| Crystal | Space group | System | Functional | Mean atomic volume [Å³/atom] | experiment |
|---|---|---|---|---|---|
| tetragonal magnesium cadmium zinc selenide (Mg$_{3}$Cd$_{2}$ZnSe$_{6}$) | No. 115 | - | r²SCAN | 26.5 | - |
| hexagonal Sc-Mg compound ScMg$_{3}$ | No. 194 | - | r2SCAN+rVV10 | 22.7 | - |
| trigonal lead zirconium titanium oxide (Pb$_{3}$Zr$_{2}$TiO$_{9}$) | No. 156 | - | HSE | 13.8 | - |
| L12 MnPt3 | Pm-3m | - | r²SCAN | 14.9 | volume 14.83 Å³/atom (diffraction) |
| wurtzite AlAs | - | +1.2% strain applied along the [0001] axis | GGA-PBEsol | 23.1 | unstrained AlAs (F-43m): volume 22.67 Å³/atom (diffraction) |
| Zn4S3Te | Amm2 | - | r²SCAN | 21.7 | - |
| monoclinic Zn-Pt compound ZnPt$_{5}$ | No. 12 | - | HSE | 14.9 | - |
| rhombohedral sodium iron sulfide (NaFeS$_{3}$) | No. 148 | - | r²SCAN | 19.1 | - |
| CsI2 | C2/m | - | DFT-LDA | 47.4 | - |
| monoclinic ordered Ta$_{0.25}$Nb$_{0.75}$As | No. 5 | - | PET-OMAD-S (machine-learned potential) | 17.2 | - |
| purple plague (AuAl$_{2}$) | No. 225 | ε$_{biax}$ = -1.5% in the (111) plane | optB86b-vdW | 18.0 | unstrained AuAl2 (Fm-3m): volume 18.00 Å³/atom (diffraction) |
| cubic Zn-Pd-Cu compound ZnPd$_{2}$Cu | No. 225 | ε$_{biax}$ = +1.6% in the (110) plane | r2SCAN+SOC | 13.8 | - |
| hexagonal calcium gold boride (CaAuB) | No. 187 | - | r²SCAN | 18.2 | - |
| TaRu3 | P63/mmc | - | HSE | 14.3 | - |
| orthorhombic Nb-Al compound NbAl$_{5}$ | No. 38 | - | WC | 16.2 | - |
| Mo2Cr3Fe | R-3m | at 8 GPa | GGA-PBEsol | 12.1 | - |
| tetragonal BeCu$_{2}$GeTe$_{4}$ | No. 121 | - | PET-OMAD-S (machine-learned potential) | 25.2 | - |
| rhombohedral ordered Al$_{0.5}$Sc$_{0.25}$Ga$_{0.25}$N | No. 160 | - | PET-OMAD-S+D3(BJ) (machine-learned potential) | 9.1 | - |
| rhombohedral niobium sulfide (NbS$_{2}$) | No. 166 | at p = 1.5 GPa | GFN1-xTB (tight binding) | 15.6 | - |
| Fe6SnSi | P4/mmm | - | GGA-PBEsol | 11.8 | - |
| tetragonal Y-Sc-Cu compound Y$_{2}$ScCu | No. 99 | - | HSEsol | 24.7 | - |
| YNiZnSi2 | I-4m2 | - | GGA-PBEsol | 15.3 | - |
| Sc2CuPd | Fm-3m | - | HSE | 17.7 | - |
| 2H-CrS$_{2}$ | No. 194 | - | r2SCAN+D3(BJ) | 16.3 | - |